Calculated properties

| compound | symmetry | case | expt. | functional | volume per atom [A^3/atom] |
|---|---|---|---|---|---|
| monoclinic Cr2Hg4As3I3 | Pm, No. 6 | biaxially strained by -0.75% in the (100) plane | - | GGA-PBEsol | 29.9 |
| rhombohedral GaInSc2Se6 | R3, No. 146 | - | - | r²SCAN | 24.2 |
| trigonal Al2TaTi | P3m1, No. 156 | - | - | GGA-PBE | 17.2 |
| trigonal Zn2Cd2S3Se | P3m1, No. 156 | - | - | GGA-PBEsol | 22.8 |
| tetragonal PbZn2PBi | P4mm, No. 99 | - | - | PET-OMAD-S (machine-learned potential) | 24.7 |
| tetragonal Ga2Ni9V | P4/mmm, No. 123 | - | - | GGA-PBE | 11.3 |
| hexagonal Co2Mo | P63/mmc, No. 194 | - | - | EAM (force field) | 13.0 |
| Mo3InSe3 | P63/m | -3% biaxial strain in the (0001) plane | - | GGA-PBEsol | 20.1 |
| zavaritskite (bismuth oxide fluoride) | - | - | volume 14.57 Å³/atom (diffraction) | GGA-PBEsol | 14.3 |
| tetragonal Co6TaTi | P4/mmm, No. 123 | biaxially strained by +1.5% in the (100) plane | - | GGA-PBE | 12.1 |
| CdSnO2 | I4mm | - | - | SevenNet-0+D3(BJ) (machine-learned potential) | 17.9 |
| trigonal Nb2HfCN2 | P3m1, No. 156 | - | - | SevenNet-0 (machine-learned potential) | 11.4 |
| GeBr4 | P-43m | +3% biaxial strain in the (001) plane | unstrained GeBr4 (P21/c): volume 34.68 Å³/atom (93 K, diffraction) | SevenNet-0+D3(BJ) (machine-learned potential) | 38.2 |
| orthorhombic FeMgF4 | Cmmm, No. 65 | - | - | PET-OMat-S (machine-learned potential) | 12.1 |
| tetragonal InSc2Y2N5 | I4/mmm, No. 139 | biaxially strained by +1% in the (001) plane | - | GGA-PBE | 13.4 |
| orthorhombic Zn3MgO4 | Pmm2, No. 25 | biaxially strained by -1% in the (001) plane | - | rigid-ion Morse (force field) | 11.7 |
| orthorhombic ZrHf3O8 | Amm2, No. 38 | biaxially strained by +1.5% in the (001) plane | - | GGA-PBE | 11.6 |
| MgTa2O6 | P42/mnm | -1.6% uniaxial strain along [001] | unstrained MgTa2O6 (P42/mnm): volume 11.38 Å³/atom (diffraction) | GGA-PBEsol | 11.3 |
| GaAlNAs | P3m1 | - | - | GGA-PBE | 16.9 |
| rhombohedral Rh2La3 | R-3, No. 148 | - | - | GGA-PBEsol | 25.3 |
| trigonal MoVC | P3m1, No. 156 | - | - | r²SCAN | 11.6 |
| orthorhombic TaSbSe5 | Cmmm, No. 65 | at p = 20 GPa | - | PET-MAD-S 1.6 (machine-learned potential) | 24.4 |
| tetragonal TiSnBa2O6 | P4/mmm, No. 123 | biaxially strained by -3% in the (110) plane | - | rigid-ion Morse (force field) | 13.0 |
| tetragonal ZrCrN2 | P4/mmm, No. 123 | - | - | SevenNet-l3i5 (machine-learned potential) | 10.9 |